First-principles data

DFT (LDA) run on rhombohedral NbSeSH (space group R3m), 1:1 superlattice finished: formation energy = -0.99 eV/atom
PBEsol+D3(BJ) run on orthorhombic rubidium potassium silver phosphide RbKAgP (space group Ama2) finished: electron band mass = 0.42 m0
PET-OMat-S (machine-learned potential) run on rhombohedral BaSrNi6 intermetallic (space group R-3m), 1:1 superlattice finished: compression modulus = 70 GPa
SevenNet-0 (machine-learned potential) run on cubic barium copper arsenide Ba2CuAs (space group Fm-3m) finished: average volume per atom = 31.9 Å^3/atom
DFT-HSE06 run on hexagonal lutetium tantalum nitride LuTaN2 (space group P63/mmc) (remark: doubtful: it includes the strain energy of another functional's geometry) finished: formation energy = -1.64 eV/atom
PET-OMat-S (machine-learned potential) run on cubic MgZrNi4 intermetallic (space group F-43m) finished: compression modulus = 150 GPa
MACE-MPA-0 (machine-learned potential) run on CoAgPtNiAl4 (space group Pmm2), 2 + 2 superlattice finished: average volume per atom = 13.5 Å^3/atom
DFT-PBEsol run on HgZnS2 (space group Cm) finished: average volume per atom = 22.1 Å^3/atom
DFT (LDA) run on hexagonal rubidium zinc phosphide RbZnP (space group P63/mmc) finished: calculated energy gap = 0.63 eV
MS-B86bl run on tetragonal hafnium diantimonide (space group P4/nmm) finished: average volume per atom = 23.8 Å^3/atom [experiment: HfSb2 (Pnnm): volume 24.00 Å³/atom (diffraction)]
DFT-r2SCAN run on Cr6CoRh (space group Pm-3), 1 + 1 superlattice finished: net magnetic moment μ = 0.50 μB/atom
rVV10 run on L12-ordered CoPt3 finished: calculated energy gap = 0.00 eV